NdB6 (Pm-3m): theory against experiment

### C12
| source | value | notes |
|---|---|---|
| MS2 | 29.1 GPa | calculated |
| HSE06 hybrid DFT | 29.6 GPa | calculated |
| revPBE | 29.9 GPa | calculated |
| r²SCAN+D4 | 29.8 GPa | calculated |
| LAK | 28.9 GPa | calculated |
| DFT-LDA | 35 GPa | calculated |
| optB88-vdW | 33.2 GPa | calculated |
| vdW-DF2 | 33.9 GPa | calculated |
| HSE06+D3 | 29.1 GPa | calculated |
| r2SCAN meta-GGA | 30 GPa | calculated |
| revTPSS | 29.9 GPa | calculated |
| rVV10 | 33.8 GPa | calculated |
| DFT (PBEsol) | 14.15 GPa | calculated |
| PBE0 | 30.7 GPa | calculated |
| measured | 73 GPa | single crystal, 200 K, ultrasonic |

### Debye temperature
| source | value | notes |
|---|---|---|
| r2SCAN meta-GGA | 750 K | calculated |
| measured | 650 K | diffraction, x-ray |
| measured | 752 K | - |

### Lattice constant a
| source | value | notes |
|---|---|---|
| rVV10 | 4.141 Å | calculated |
| r²SCAN+D3 | 4.115 Å | calculated |
| PBE0 | 4.118 Å | calculated |
| MS2 | 4.11 Å | calculated |
| optB88-vdW | 4.133 Å | calculated |
| optB86b-vdW | 4.128 Å | calculated |
| vdW-DF3-opt2 | 4.118 Å | calculated |
| DFT-LDA | 4.077 Å | calculated |
| DFT (PBEsol) | 4.109 Å | calculated |
| BLYP | 4.164 Å | calculated |
| rev-vdW-DF2 | 4.123 Å | calculated |
| revPBE+D3 | 4.097 Å | calculated |
| r2SCAN meta-GGA | 4.127 Å | calculated |
| DFT (PBE) | 4.135 Å | calculated |
| measured | 4.126 Å | CaB6 type, single crystal, X-ray diffraction |
| measured | 4.11 Å | CaB6 type (D21) |

### Formation energy
| source | value | notes |
|---|---|---|
| vdW-DF3-opt2 | -0.486 eV/atom | calculated |
| r2SCAN meta-GGA | -0.548 eV/atom | calculated |
| vdW-DF2 | -0.471 eV/atom | calculated |
| DFT-LDA | -0.477 eV/atom | calculated |
| revTPSS | -0.507 eV/atom | calculated |
| DFT (PBE) | -0.474 eV/atom | calculated |
| r²SCAN+D3 | -0.552 eV/atom | calculated |
| LAK | -0.515 eV/atom | calculated |
| r²SCAN-L | -0.512 eV/atom | calculated |
| DFT (PBEsol) | -0.471 eV/atom | calculated |
| PBE0 | -0.517 eV/atom | calculated |
| r²SCAN0 | -0.567 eV/atom | calculated |
| PBE+D3 | -0.489 eV/atom | calculated |
| HSE06 hybrid DFT | -0.516 eV/atom | calculated |
| measured | -327 kJ/mol, or -0.484 eV per atom | formation enthalpy, at 298 K |

### Density
| source | value | notes |
|---|---|---|
| DFT (PBEsol) | 5 g/cm³ | calculated |
| r2SCAN meta-GGA | 4.93 g/cm³ | calculated |
| DFT (PBE) | 4.89 g/cm³ | calculated |
| measured | 4.95 g/cm³ | cubic, theoretical density from lattice |
| measured | 4.943 g/cm³ | X-ray density, nominal MB6, X-ray lattice constants |
| measured | 4.94 g/cm³ | X-ray density |

### Bulk modulus
| source | value | notes |
|---|---|---|
| HSE06+D3 | 191 GPa | calculated |
| r²SCAN+rVV10 | 184 GPa | calculated |
| BLYP | 166 GPa | calculated |
| vdW-DF-cx | 177 GPa | calculated |
| DFT-LDA | 190 GPa | calculated |
| r²SCAN0 | 187 GPa | calculated |
| PBE+D3 | 182 GPa | calculated |
| HSE06 hybrid DFT | 183 GPa | calculated |
| DFT (PBE) | 175 GPa | calculated |
| DFT (PBEsol) | 181 GPa | calculated |
| r2SCAN meta-GGA | 182 GPa | calculated |
| PBE0 | 184 GPa | calculated |
| vdW-DF3-opt2 | 179 GPa | calculated |
| AM05 | 180 GPa | calculated |
| measured | 205 GPa | 200 K, from elastic constants |

### C44
| source | value | notes |
|---|---|---|
| r2SCAN meta-GGA | 74.3 GPa | calculated |
| MACE-MPA-0 (machine-learned potential) | 62.89 GPa | calculated |
| HSEsol | 70.9 GPa | calculated |
| LAK | 73.2 GPa | calculated |
| B3LYP | 66.4 GPa | calculated |
| PBE0 | 65.3 GPa | calculated |
| r²SCAN+D3 | 76.4 GPa | calculated |
| HSE06+D3 | 74.7 GPa | calculated |
| HSE06 hybrid DFT | 70.2 GPa | calculated |
| rev-vdW-DF2 | 67.1 GPa | calculated |
| BEEF-vdW | 65.5 GPa | calculated |
| DFT (PBE) | 66.5 GPa | calculated |
| DFT (PBEsol) | 66.9 GPa | calculated |
| DFT-LDA | 72.4 GPa | calculated |
| measured | 59 GPa | single crystal, 200 K, ultrasonic |

### C11
| source | value | notes |
|---|---|---|
| r2SCAN meta-GGA | 485 GPa | calculated |
| PBE+D3 | 482 GPa | calculated |
| DFT (PBE) | 462 GPa | calculated |
| SCAN | 492 GPa | calculated |
| revPBE+D3 | 485 GPa | calculated |
| PBE0 | 489 GPa | calculated |
| vdW-DF-cx | 467 GPa | calculated |
| DFT (PBEsol) | 477.1 GPa | calculated |
| LAK | 482 GPa | calculated |
| HSE06 hybrid DFT | 490 GPa | calculated |
| AM05 | 480 GPa | calculated |
| rev-vdW-DF2 | 469 GPa | calculated |
| HSEsol | 502 GPa | calculated |
| DFT-LDA | 500 GPa | calculated |
| measured | 469 GPa | single crystal, 200 K, ultrasonic |

### Volume
| source | value | notes |
|---|---|---|
| optB88-vdW | 10.09 Å³/atom | calculated |
| DFT (PBE) | 10.1 Å³/atom | calculated |
| DFT (PBEsol) | 9.92 Å³/atom | calculated |
| HSE06+D3 | 9.73 Å³/atom | calculated |
| DFT-LDA | 9.68 Å³/atom | calculated |
| B3LYP | 10.14 Å³/atom | calculated |
| r²SCAN+D4 | 9.97 Å³/atom | calculated |
| vdW-DF-cx | 10.04 Å³/atom | calculated |
| r²SCANh | 10.02 Å³/atom | calculated |
| r²SCAN0 | 9.97 Å³/atom | calculated |
| HSE06 hybrid DFT | 9.99 Å³/atom | calculated |
| PBE+D3 | 9.88 Å³/atom | calculated |
| r2SCAN meta-GGA | 10.06 Å³/atom | calculated |
| PBE0 | 9.98 Å³/atom | calculated |
| measured | 10.05 Å³/atom | diffraction |